| formula | space group | system | method | remark | result | observed |
|---|---|---|---|---|---|---|
| As$_2$BGa | P$\bar{4}$m2 | - | GW (G₀W₀@PBEsol) | - | theoretical smallest direct gap 1.207 eV | - |
| B$_4$PSb$_3$ | P$\bar{4}$3m | - | GGA-PBE | - | theoretical smallest direct gap 0.899 eV | - |
| InN$_2$Sc | R$\bar{3}$m | under uniaxial strain of +1.5% in the [0001] direction | r2SCAN meta-GGA | - | hole mass (harmonic mean over directions) 0.432 m_e; energy relative to the unstrained cell 2.870 meV/atom; uniaxial stress, positive in tension 5.128 GPa | - |
| Bi$_2$CaPd$_4$Zr | R$\bar{3}$m | at 4 GPa | GGA-PBEsol | - | volume 18.9 Å³/atom | - |
| CrN$_2$Nb | P4/mmm | under uniaxial strain of +3% in the [100] direction | DFT-LDA | - | net magnetic moment 0.58 μB/atom | - |
| ThO2 | Fm-3m | +2% biaxial strain in the (001) plane, other dimensions held | PBEsol+D3(BJ)-ATM | - | theoretical band gap 4.33 eV | unstrained ThO2 (fluorite (cubic), Fm-3m): band gap 5.4 eV (single crystal, spectroscopic ellipsometry) |
| AlAsInN | Pmm2 | +1.5% biaxial strain parallel to (001), zero out-of-plane strain | PET-OMAD-S (machine-learned potential) | doubtful: it relaxed to a cell whose proportions differ from the given one's by over 8% | energy relative to the unstrained cell 5.103 meV/atom; mean in-plane stress, positive in tension 2.901 GPa | - |
| Ge2STe | R3m | - | GGA-PBEsol | - | theoretical band gap 0.31 eV | - |
| BaFe$_2$Te$_3$ | Cmcm | - | GGA-PBEsol | - | density of states within about 0.4 eV of the Fermi level 0.684 states/eV per atom; spin polarisation near the Fermi level -6.48 %; largest spin moment on one atom 2.952 μB | - |
| KO$_8$Ta$_3$ | Pmmn | - | SevenNet-l3i5 (machine-learned potential) | - | formation energy -2.77 eV/atom | - |
| cristobalite-like boron phosphate | - | +2.25% biaxial strain parallel to (001), zero out-of-plane strain | GGA-PBEsol | - | energy relative to the unstrained cell 3.163 meV/atom; mean in-plane stress, positive in tension 2.259 GPa | - |
| YInO$_3$ (yttrium indium oxide) | R32 | - | SevenNet-0 (machine-learned potential) | - | elastic constant C44 56.11 GPa; Poisson's ratio (Hill average) 0.330; longitudinal speed of sound in a polycrystal 6.062 km/s; transverse speed of sound in a polycrystal 3.055 km/s; elastic Debye temperature 421.3 K | - |
| Au$_3$ClCsP | P3m1 | - | PET-MAD-S 1.6+D3(BJ) (machine-learned potential) | doubtful: it relaxed to a cell whose proportions differ from the given one's by over 8% | lowest optical phonon at the zone centre (negative if imaginary) 32.41 cm⁻¹ | - |
| cubic perovskite barium zirconate | - | - | GGA-PBE | - | lattice constant a 4.228 Å; density 6.075 g/cm³; mean distance to the nearest neighbour 2.289 Å; shortest distance from Ba to its first shell of neighbours 2.990 Å; longest distance from Ba to its first shell of neighbours 2.990 Å | a = 4.18 Å (cubic perovskite, single crystal XRD), density 6.26 g/cm³ (pycnometry) |
| A15 Mo$_3$Os | - | -2.4% isotropic strain within the (001) plane | GGA-PBEsol | - | volume 14.6 Å³/atom | unstrained Mo3Os (Pm-3n): volume 15.33 Å³/atom (diffraction) |
| In2AlAs3 | Pm | -2.4% uniaxial strain along [100] | GGA-PBEsol | - | energy relative to the unstrained cell 3.836 meV/atom; uniaxial stress, positive in tension -1.917 GPa | - |